Crystal, Space group, System, Theory, Remark, Result, lab value
In5BP4Sb2, Cm, -, DFT (r2SCAN), -, D_calc 5.110 g/cc; mean distance to the closest neighbouring atom 2.418 Å; cell length a 15.66 Å; b 4.129 Å; c-axis length 9.942 Å; conventional unit cell angle β 105.8 °, -
Nb4CoPt3Al4, Pm, uniaxial strain ε = -1.6% along [010], DFT (PBEsol), -, average volume per atom 15.2 A^3/atom, -
WRuCu, I4mm, -1% biaxial strain in the (110) plane, DFT (r2SCAN), -, cell length a 3.130 Å; c-axis length 8.314 Å; D_calc 14.21 g/cc; mean distance to the closest neighbouring atom 2.593 Å; minimum distance from W to its nearest neighbors 2.594 Å; maximum distance from W to its first-shell neighbors 3.130 Å, -
InGa3Al2N6, R3, "-3% biaxial strain in (11-20), no Poisson relaxation", HSE06@PBE, -, calculated lowest direct bandgap 3.602 eV, -
2H β-CuCNS, -, -, GW (G₀W₀@PBE), -, calculated lowest direct bandgap 3.185 eV, "CuCNS (rhombohedral beta-CuCNS, R3m): smallest direct gap 3.84 eV (film, UV-vis absorption)"
V5W3Pd4, Imm2, -, r2SCAN+SOC, doubtful: it includes the strain energy of another functional's geometry, energy relative to the I4mm ordering with 50% unlike pairs -86.02 meV per atom, -
Sc6UO12, R-3, -, N12, -, "average ε∞ 5.139; n_avg (long-wavelength limit, mean over directions) 2.267", -
In3GaP4O16, C2, -, hybrid DFT (HSE06), -, calculated lowest direct bandgap 4.570 eV, -
GeBi6Te10, R-3m, "-3.6% biaxial strain in (0001), no Poisson relaxation", HSE06+D3(BJ), -, calculated band gap 0.65 eV, -
TaWMo3, Cm, (001)-plane biaxial strain: -1.2%, EAM (force field), -, average volume per atom 15.9 A^3/atom, -
Co4V2Si3Ge, Amm2, -, DFT-LDA, -, density of states within about 0.2 eV of the Fermi energy 0.898 states/eV per atom; maximum site-projected spin moment 0.001 μB; spin polarization around the Fermi energy 17.95 %, -
AuCuGaAl, F-43m, -, DFT (r2SCAN), -, density of states within about 0.2 eV of the Fermi energy 0.405 states/eV per atom; average Fermi velocity 8.842 10⁵ m/s, -
ZrRuMnAl, F-43m, uniaxial strain ε = +0.8% along [001], DFT-LDA, -, average volume per atom 14.3 A^3/atom, -
Hg2Mg4SeTe5, P3m1, -, DFT (PBEsol), doubtful: the gap is so narrow that the bands may be inverted, directionally averaged hole effective mass (harmonic mean) 0.086 m_0, -
gray As, R-3m, -2% uniaxial strain along [1-100], rVV10, without LO-TO splitting, highest phonon wavenumber at q = 0 (without LO–TO splitting) 249 cm^-1, "As (R-3m): highest zone-centre phonon 256 cm⁻¹ (at room temperature, by Raman spectroscopy, on a single crystal)"
PZO, R-3c, -, DD-r2SCANH, -, calculated lowest direct bandgap 4.385 eV; median optical excitation energy 7.902 eV, -